Calculated properties

According to PBE+D3, K2ClBr in P4/mmm (at 4.5 GPa) has a static dielectric constant ε0 of 4.4.

At the DFT (LDA) level, GaAl4As5 in Imm2 (under uniaxial strain of -0.5% in the [001] direction) shows a static dielectric constant ε0 of 12.1.

According to DFT-PBEsol, Mg3CdO4 in Pm-3m (-2% biaxial strain in the (001) plane) has a static dielectric constant ε0 of 21.1.

At the DFT-r2SCAN level, NaBiZr2O6 in R3 ((10-10) plane strained biaxially by +2%) shows a static dielectric constant ε0 of 36.2.

According to DFT-PBEsol, rock-salt BaTe in Fm-3m has a static dielectric constant ε0 of 12.8.

At the DFT-PBEsol level, orthorhombic BaH2 (under uniaxial strain of +2.4% in the [100] direction) shows a static dielectric constant ε0 of 10.6.

According to DFT-PBEsol, GaAlB2N4 in R3m has a static dielectric constant ε0 of 10.3.

According to DFT-PBE, LaScO3 in P3m1 has a static dielectric constant ε0 of 25.7. Experimentally, LaScO3 (Pnma) has a static permittivity of 30 (298 K).

According to DFT-r2SCAN, Cd4S3Se in Pm has a static dielectric constant ε0 of 9.2.

According to DFT-PBE, tetragonal GeO2 ((001) plane strained biaxially by -2%) has a static dielectric constant ε0 of 13.9. In experiments on unstrained GeO2 (P42/mnm), the static permittivity is 14.5 (single crystal, in the basal plane, infrared reflectance).

According to DFT-PBEsol, InAl3P2As2 in Pmm2 (-1.5% biaxial strain in the (010) plane) (remark: doubtful) has a static dielectric constant ε0 of 11.9.

According to DFT-PBE, t-HfO2 has a static dielectric constant ε0 of 136.6. Experiment gives HfO2 (phase not stated) a static permittivity of 25 (bulk value).

At the DFT-PBEsol level, GeSiO4 in I41md shows a static dielectric constant ε0 of 12.7.

According to PBE+D3(BJ), 2H-WSe2 in P6_3/mmc ((0001) plane strained biaxially by -0.5%) has a static dielectric constant ε0 of 13.3. In experiments on unstrained WSe2 (P63/mmc), the static permittivity is 16 (in the basal plane).

According to DFT-r2SCAN, GaAl5P3As3 in P3m1 ((0001) plane strained biaxially by -2%) has a static dielectric constant ε0 of 10.1.

At the DFT (LDA) level, Al2PAs in P3m1 ((0001) plane strained biaxially by +2%) shows a static dielectric constant ε0 of 11.2.